Simulation summary

We ran GGA-PBE on Rb2PtS2 [Immm, no. 71] and found that its lowest ω_opt(Γ) (< 0 if imaginary) is 53.39 cm-1, its mean electronic dielectric constant ε_∞ is 5.291 and its direction-averaged n(0) is 2.300.

When CuSbBr4 [P2/m, no. 10] is calculated with LDA, the heat of formation is -0.7 eV per atom.

We ran LAK on HfTiN2 [P4/mmm, no. 123] and found that its mean density of states in a window of roughly ±0.2 eV centred on E_F is 0.422 states/eV per atom and its average v_F is 7.199 10⁵ m/s.

When Ca2SnZrO6 [Fm-3m] is calculated with MACE-MPA-0 (machine-learned potential), the lowest ω_opt(Γ) (< 0 if imaginary) is -229.6 cm-1.

We ran r²SCAN on GaAl7P8 [Pm, no. 6] (-1% uniaxial strain parallel to [010]) and found that its distance from Ga to its farthest first-shell neighbor is 2.374 Å and its avg. transverse strain ε_T is 0.239 %.

When copper(I) oxide [Pn-3m, no. 224] is calculated with HSEsol, the calculated E_g is 2.1 eV. In experiments on it, the band gap is 2.1 eV (direct).

We ran GGA-PBE on HfSnSi2O8 [I-4m2] and found that its unit cell dimension a is 6.608 Å, its c is 6.055 Å, its theoretical density is 6.046 g/cm^3 and its mean NN distance is 1.724 Å.

When Hf3ZrO8 [Pmm2] is calculated with SevenNet-l3i5 (machine-learned potential), the cell volume per atom is 11 Å³/atom.

We ran GGA-PBEsol on MgHg2Te3 [P3m1] (remark: doubtful: the gap is so narrow that the bands may be inverted) and found that its orientationally averaged effective hole mass (harmonic average) is 0.090 m0.

When tetragonal LLTO (LiLaTi2O6) is calculated with MACE-MPA-0 (machine-learned potential), the bulk modulus B_0 is 190 GPa.

We ran GGA-PBEsol on Ca2RuTaO6 [P4/mmm, no. 123] (P = 12 GPa) and found that its mean density of states in a window of roughly ±0.2 eV centred on E_F is 0.300 states/eV per atom, its spin polarisation near the Fermi level is -19.19 % and its maximum atom-resolved spin moment is 0.618 μ_B.

We ran HSE06@PBE on BaSnS2 [P21/c] and found that its calculated direct band gap is 2.471 eV. When it is measured, the band gap is 2.4 eV (monoclinic).

We ran PET-OMat-S+D3(BJ) (machine-learned potential) on Al2AsSb [P3m1, no. 156] and found that its elastic stiffness constant C44 is 28.39 GPa, its Poisson's ratio (Hill) is 0.279, its Vickers hardness (empirical model) is 4.791 GPa, its longitudinal wave speed c_L in a polycrystal is 5.074 km/s, its S-wave velocity of the polycrystalline material is 2.809 km/s and its Debye temperature derived from elastic moduli is 315.0 K.

When ScInAl2N4 [I-4, no. 82] (-2.4% uniaxial strain parallel to [001]) is calculated with GGA-PBEsol, the avg. transverse strain ε_T is 0.947 %.

We ran PBE+D3(BJ) on Cd3HgSe4 [Pm, no. 6] and found that its heat of formation is -0.4 eV per atom.

When CsCl-type cesium auride is calculated with GGA-PBEsol, the calculated direct band gap is 1.319 eV.

When lithium fluoride is calculated with PBE+D3, the cell volume per atom is 8 Å³/atom. When LiF (Fm-3m) is measured, the volume is 8.17 Å³/atom (diffraction).

When PbCdSe2 [P3m1, no. 156] is calculated with B3PW91, the calculated direct band gap is 2.639 eV.

We ran GGA-PBEsol on AuCuSc2O4 [P-6m2, no. 187] (P = 9 GPa) and found that its unit cell dimension a is 3.132 Å, its c is 11.65 Å, its theoretical density is 6.950 g/cm^3, its mean NN distance is 1.943 Å and its average Sc-site bond length (6 nearest neighbors) is 2.073 Å.

We ran GFN1-xTB (tight binding) on CuPt-ordered Ga2PAs (remark: without LO-TO splitting) and found that its top zone-centre optical mode is 304 cm-1.

When Si8C5Ge3 [Pm, no. 6] (P = 20 GPa) is calculated with TPSS, the mean density of states in a window of roughly ±0.4 eV centred on E_F is 0.172 states/eV per atom.

When CaPbSn2O6 [P4mm, no. 99] is calculated with GGA-PBEsol, the heat of formation is -1.8 eV per atom.

When a free-standing 2D crystal of BiTaSe4 (ΔL/L_0 = +1% along the in-plane direction orthogonal to a shortest lattice vector, other dimensions clamped) is calculated with PET-OMat-S (machine-learned potential), the strain energy is 0.636 meV atom⁻¹ and the 2D uniaxial stress σ (positive in tension) is 0.481 N/m.

When layered perovskite Li2La2Ti3O10 (under biaxial strain of +1.5% in the (110) plane) is calculated with GGA-PBEsol, the orientationally averaged effective hole mass (harmonic average) is 1.549 m0, the strain energy is 3.467 meV atom⁻¹ and the average in-plane normal stress (+ tensile, − compressive) is 3.544 GPa.

When HfTiS4 [P-3m1, no. 164] (under biaxial strain of +2% in the (0001) plane) is calculated with PBE+D3(BJ), the cell volume per atom is 21 Å³/atom.

When Co3Cu3Sn2 [Pmm2, no. 25] is calculated with GGA-PBE (remark: doubtful: it includes the strain energy of another functional's geometry), the heat of formation is 0.1 eV per atom.

We ran GGA-PBEsol on Fe3CoPtNi [P4mm, no. 99] and found that its unit cell dimension a is 2.973 Å, its c is 8.046 Å, its theoretical density is 11.21 g/cm^3 and its mean NN distance is 2.456 Å.

When Sr2CuCl4I2 [I4/mmm] is calculated with r²SCAN, the mean density of states in a window of roughly ±0.2 eV centred on E_F is 0.474 states/eV per atom.

We ran optB88-vdW on a sheet of SnZrS4 and found that its VBM depth below vacuum is 6.6 eV.

When CoNiCu [Imm2] is calculated with WC, the magnetization M is 0.7 μB/atom.

We ran GGA-PBE on hafnium orthosilicate [F-43m, no. 216] (under biaxial strain of +1% in the (001) plane) and found that its strain energy is 0.942 meV atom⁻¹ and its average in-plane normal stress (+ tensile, − compressive) is 0.749 GPa.

We ran GGA-PBE on Ga3AlP4 [R3m, no. 160] (P = 1.5 GPa) and found that its orientationally averaged effective hole mass (harmonic average) is 0.264 m0.